K2TlAsBr6 (space group R3) by MS-PBEl → mh* (harmonic average over directions) 0.346 m₀
strontium aluminate (space group Pnma) by DD-r2SCANH → theoretical direct gap Eg,dir 7.839 eV; vs observed: SrAl2O4 (P21): optical gap = 6.5 eV (onset of fundamental absorption in VUV spectra)
HfMo (space group Cmme) by MACE-MPA-0 (machine-learned potential) → mean atomic volume 19 Å³/atom
La2N (space group P4/mmm) by LDA (remark: without LO-TO splitting) → highest phonon wavenumber at q = 0 (without LO–TO splitting) 273 cm⁻¹
Cu2HgSnS4 (space group I-42m), +1.5% biaxial strain in the (001) plane by r2SCAN+SOC → theoretical band gap Eg 0.0 eV; vs observed: unstrained Cu2HgSnS4 (I-42m): band gap = 0.9 eV (powder, diffuse reflectance)
DyNi2O6 (space group P-31m) by HSE → largest local spin magnetic moment μ_spin 5.409 μB
AgSc2AsSe2 (space group I-4m2), under uniaxial strain of +3% in the [100] direction by DD-r2SCANH → theoretical band gap Eg 2.1 eV
GaAlN2 (space group R-3m) by GGA-PBEsol (remark: without LO-TO splitting) → highest phonon wavenumber at q = 0 (without LO–TO splitting) 683 cm⁻¹